First-principles data

Within PBEsol, tetragonal Mn3Ge (space group I4/mmm) (remark: not the ground state) is found to have a unit-cell parameter a of 3.667 Å, a c of 6.847 Å, a theoretical density of 8.563 g/cm³, a ⟨d_NN⟩ of 2.508 Å, a shortest Mn nearest-neighbour distance of 2.508 Å and a maximum distance from Mn to its first-shell neighbors of 2.593 Å. Experiment gives it a = 3.816, c = 7.261 Å (tetragonal D0_22 Heusler).